compound & symmetry & system & method & result & lab value \\
\hline
Rb2NaAuH6 & I4/mmm & - & PET-MAD-S 1.6 (machine-learned potential) & lowest optical phonon at the zone centre (negative if imaginary) 60.82 cm⁻¹ & - \\
intermetallic PdAu$_2$Al$_4$ & R$\bar{3}$m & - & vdW-DF-C09 & computed band gap 0.00 eV & - \\
B2 MgO & - & at 4 GPa & TPSS & volume 9.0 Å³ per atom & MgO (Fm-3m) at ambient pressure: volume 9.35 Å³/atom (300 K, diffraction) \\
calcium titanium oxide Ca$_2$TiO$_4$ & P4$_1$22 & uniaxial strain ε = +1.5% along [001] & mBEEF & computed smallest direct gap 3.788 eV & - \\